Calculated properties

Calculations on Lu₃Si₂Zn₄ (P6̄2m) with DFT-r2SCAN yield a mean atomic volume of 17.6 Å³/atom.
Measurements on C16H24B2P2 (P-1) at ambient pressure find a volume of 9.55 Å³/atom (99 K, diffraction). With r2SCAN+D3(BJ), we obtain for C16H24B2P2 (P-1) (at 0.5 GPa) a mean atomic volume of 8.9 Å³/atom.
With LDA (VWN), we obtain for FeH₆Rb₃ (Fm3̄m) a magnetization M of 0.10 μB per atom.
With DFT-PBEsol, we obtain for ClPPt₂Sb₂ (P2₁) a mean atomic volume of 20.1 Å³/atom.
Calculations on Co₃FeSi₂ (C2/m) with DFT-r2SCAN yield a magnetization M of 0.97 μB per atom.
Calculations on C₄H₆Se₂ (P2₁/c) with r2SCAN+D3(BJ)-ATM yield a computed min. direct gap of 1.397 eV.
Calculations on Au₃W (Pmmn) (under uniaxial strain of +1.5% in the [010] direction) with BLYP yield a mean atomic volume of 18.3 Å³/atom.
With DFT (LDA), we obtain for Co2P2O7 (C2/m) (spins up-up-down) a highest spin magnetic moment among all atomic sites of 2.559 μ_B and an E − E(parallel-spin start) of -2.400 meV per Co atom.